First-principles data

- D023 ZrAl3, at 10 GPa: LDA volume 15.3 Å³/atom [lab value: ZrAl3 (I4/mmm) at ambient pressure: volume 17.26 Å³/atom (diffraction)]
- Sr5MoV4O15 (C2/m): PBE+U volume 12.4 Å³/atom
- CoNiGeSi (Pmm2), -1.2% biaxial strain in the (010) plane: AM05 volume 11.6 Å³/atom
- RbLuAsI (R3m), at 2 GPa: GGA-PBEsol volume 30.9 Å³/atom
- AlIn5As6 (Cm), -1% uniaxial strain along [010]: MACE-MPA-0 (machine-learned potential) volume 28.4 Å³/atom
- Zn2SeTe (P-4m2): Stillinger-Weber (force field) volume 25.6 Å³/atom
- CsAgPb2I6 (P4/mmm): PET-OMAD-S (machine-learned potential) volume 46.5 Å³/atom
- LaRu2Si2 (I4/mmm): PET-OMat-S (machine-learned potential) volume 18.0 Å³/atom
- ordered Ge0.75Sn0.25 (P3m1): GFN1-xTB (tight binding) volume 26.2 Å³/atom
- Si: PW91 volume 20.5 Å³/atom [lab value: volume 20.02 Å³/atom (diffraction)]
- WMoC (Pnc2), +1% uniaxial strain along [100]: MACE-MPA-0 (machine-learned potential) volume 12.6 Å³/atom
- FeCo2Ni (P4/mmm): PET-OMat-S (machine-learned potential) volume 11.0 Å³/atom
- ordered Si0.625Ge0.375 (P-43m): r²SCAN volume 21.0 Å³/atom
- Co5Pd (Amm2), +1.5% biaxial strain in the (001) plane: PET-OMat-S (machine-learned potential) volume 11.9 Å³/atom
- 2H-SnS2, -3.6% biaxial strain in the (0001) plane: r²SCAN+D3(BJ) volume 21.9 Å³/atom
- Zn2Ge (Fd-3m): PET-OMat-S (machine-learned potential) volume 17.2 Å³/atom
- TiVGe2 (Pmmm): GGA-PBEsol volume 14.8 Å³/atom
- ordered W0.5Mo0.5S0.5Se1.5 (P3m1), +3% biaxial strain in the (0001) plane: PBE+D3(BJ) volume 20.1 Å³/atom
- NbMoS3Se (P3m1), at 2 GPa: PBE+D3(BJ) volume 17.9 Å³/atom
- Mo5CrN6 (C2/m), -3% biaxial strain in the (001) plane: SevenNet-0 (machine-learned potential) volume 9.6 Å³/atom
- In4P2AsSb (R3m), +1.6% biaxial strain in the (0001) plane: GFN1-xTB (tight binding) volume 29.1 Å³/atom
- Li2TaNbO6 (R3), at 6 GPa: PET-MAD-S 1.6 (machine-learned potential) volume 10.4 Å³/atom
- zinc blende GaN (F-43m): AM05 volume 11.5 Å³/atom [lab value: GaN (P63mc): volume 11.52 Å³/atom (diffraction)]
- ferrite (Fe): GGA-PBEsol volume 10.9 Å³/atom [lab value: volume 11.78 Å³/atom (298 K, diffraction)]
- MgZn5S6 (R3): SevenNet-0 (machine-learned potential) volume 20.7 Å³/atom
- LuScO3 (P3m1): WC volume 11.7 Å³/atom
- β-cristobalite SiO2 (Fd-3m), -1% biaxial strain in the (110) plane: BKS (force field) volume 16.8 Å³/atom [lab value: unstrained SiO2 (Fd-3m): volume 15.04 Å³/atom (diffraction)]
- Bi2O2S (I4/mmm): PET-OMAD-S (machine-learned potential) volume 17.4 Å³/atom
- Zr2HfO6 (I4/mmm), at 6 GPa: PET-OMAD-S (machine-learned potential) volume 10.5 Å³/atom
- spinel CdIn2Se4 (Fd-3m): GGA-PBE volume 27.7 Å³/atom
- BaSrTiZrO6 (Pmmm): GGA-PBEsol volume 13.2 Å³/atom
- GaSb: PET-OMat-S+D3(BJ) (machine-learned potential) volume 28.8 Å³/atom